DFT results

β-silicon nitride in P6$_{3}$/m, (10-10) plane strained biaxially by +1% by PBE => average volume per atom 10.9 Å^3/atom [lab value: unstrained Si3N4 (P63/m): volume = 10.39 Å³/atom (200 K, diffraction)]
In$_{3}$GaAl$_{2}$N$_{6}$ in Cm, (001) plane strained biaxially by -1.2% by MACE-MPA-0 (machine-learned potential) => energy difference ΔE with respect to the unstrained lattice 2.917 meV per atom, mean biaxial stress (tension positive) -2.962 GPa
PdNiSi$_{2}$ in P2$_{1}$/m by PBE => cell parameter a 5.417 angstrom, lattice constant b 3.414 angstrom, length of lattice vector c 5.922 angstrom, volumetric mass density 6.711 g/cm^3, mean nearest-neighbour (NN) spacing 2.350 angstrom, ∠(a, c) of the conventional cell 90.45 °
TiSiC2 in R3m, +1% uniaxial strain along [0001] by PBE => average volume per atom 11.9 Å^3/atom